Simulation summary

## RbKAu2C4 in I4/mmm
TM results
mean atomic volume: 24.2 A^3/atom

## 2H-WS2 in #194
BEEF-vdW results
mean atomic volume: 19.6 A^3/atom
measured: volume 17.68 Å³/atom (diffraction)

## CuGeAsSe in #160
vdW-DF-cx results
mean atomic volume: 22.4 A^3/atom

## AlInCuLiSe4 in #82
rSCAN results
mean atomic volume: 23.7 A^3/atom

## Ti2PbO5 in #59, at 3 GPa
GFN1-xTB (tight binding) results
mean atomic volume: 10.4 A^3/atom

## As2Se3 in R-3m
optPBE-vdW results
mean atomic volume: 24.4 A^3/atom
measured: As2Se3 (P21/c): volume 25.62 Å³/atom (diffraction)

## Zn4MgO5 in #82
r²SCAN results
mean atomic volume: 11.8 A^3/atom

## Cd2Ge2P3As in #5
r²SCAN results
mean atomic volume: 23.1 A^3/atom